Computed values

hybrid DFT (HSE06) gives MgPbSe$_2$ (P4/mmm) a calculated E$_{gap}$ of 0.00 eV.
PBEsol+D3(BJ) gives CuGaHg$_2$Te$_4$ (I$\bar{4}$2m) (remark: doubtful: it includes the strain energy of another functional's geometry) a formation energy per atom of -0.10 eV atom⁻¹.
DFT (r2SCAN) predicts that antiperovskite GeOSr$_3$ (Pnma) (at 2 GPa) has a median optical excitation energy of 2.591 eV.
hybrid DFT (HSE06) predicts that Cd$_2$S$_3$Se$_3$Zn$_4$ (P3m1) has a calculated lowest direct bandgap of 1.733 eV and a hole eff. mass (directional harmonic avg.) of 0.447 m_0.
DFT (r2SCAN) predicts that FH$_4$InNa$_2$O$_4$ (P4/nmm) has a volume of 12.3 Å³/atom.
hybrid DFT (HSE06) gives 2H-copper aluminum oxide (P6$_3$/mmc) a volume of 10.0 Å³/atom. When it is measured, the volume is 9.99 Å³/atom (diffraction).
AM05+U+SOC predicts that Cu$_2$Ga$_2$La (P4/nmm) (on the lattice of SrCu2Ga2) has a D(E) averaged from about 0.2 eV below to about 0.2 eV above E$_F$ of 0.666 states/eV per atom.
DFT-PBEsol predicts that F$_8$Ga$_2$Hf (C2/m) has a calculated lowest direct bandgap of 3.925 eV.
MACE-MPA-0 (machine-learned potential) predicts that antiperovskite Ba$_3$OSn (Pm$\bar{3}$m) has a volume of 33.2 Å³/atom. Experiment gives it a volume of 32.34 Å³/atom (diffraction).
SevenNet-l3i5 (machine-learned potential) gives F$_6$GeLiRb (P312) (remark: without LO-TO splitting) a highest-frequency Γ mode without LO–TO splitting of 565 cm^-1.
revTPSS gives Ba$_3$Ga$_3$O$_{14}$SbSi$_2$ (P321) (remark: doubtful) a hole eff. mass (directional harmonic avg.) of 7.815 m_0.
LAK predicts that VO (P-62m) has a net magnetization of 0.53 μB/atom.
HSE12s gives strontium zirconium selenide (SrZrSe$_3$) (Pnma) (-0.5% uniaxial strain along [001]) a calculated lowest direct bandgap of 0.880 eV.
DFT (r2SCAN) predicts that CdTi$_8$ (I4/mmm) has a volume of 17.7 Å³/atom.
hybrid DFT (HSE06) gives Ba$_2$In$_2$OP$_2$ (I4/mmm) a D(E) averaged from about 0.2 eV below to about 0.2 eV above E$_F$ of 0.358 states/eV per atom.
vdW-DF3-opt2 gives Au$_2$GaZn (P6$_3$/mmc) (at 2.5 GPa) a D(E) averaged from about 0.2 eV below to about 0.2 eV above E$_F$ of 0.196 states/eV per atom.
DFT-PBEsol predicts that BaMnP$_2$V (I$\bar{4}$m2) (-2.25% biaxial strain in the (001) plane, other dimensions held) has a net magnetization of 0.18 μB/atom.
DFT-PBEsol predicts that Cd$_3$OSi (Imma) has a formation energy per atom of -0.11 eV atom⁻¹.
DFT (r2SCAN) gives ordered Ge$_{1.5}$Si$_{0.5}$C (Cm) (at 5 GPa) an a-axis length of 11.31 Å, a cell parameter along the b axis of 3.391 Å, a unit-cell parameter c of 4.926 Å, a mass per unit volume of 5.250 g/cm3, a ⟨d$_{NN}$⟩ of 1.845 Å and a shortest Si nearest-neighbour distance of 1.897 Å.
DFT-PBEsol gives Al$_3$B$_2$N$_4$P (I$\bar{4}$m2) a formation energy per atom of -0.99 eV atom⁻¹.
rVV10 predicts that H$_3$Nb$_2$Se$_6$Ta (Cm) (Cm order with 33% unlike pairs) has a total energy minus that of the Cm configuration in which 67% of pairs are unlike of 0.381 meV per atom.
DFT-PBEsol gives Y6CoBiSb (P-6) (+2% biaxial strain in the (10-10) plane) a volume of 26.7 Å³/atom.
DFT-PBEsol gives AgHfZr (P4/mmm) a transverse acoustic velocity v$_T$ in polycrystalline form of 2.173 km/s and a Debye temperature derived from elastic moduli of 266.0 K.
hybrid DFT (HSE06) predicts that Cr$_5$Nb$_3$ (Im$\bar{3}$m) has a D(E) averaged from about 0.2 eV below to about 0.2 eV above E$_F$ of 0.446 states/eV per atom.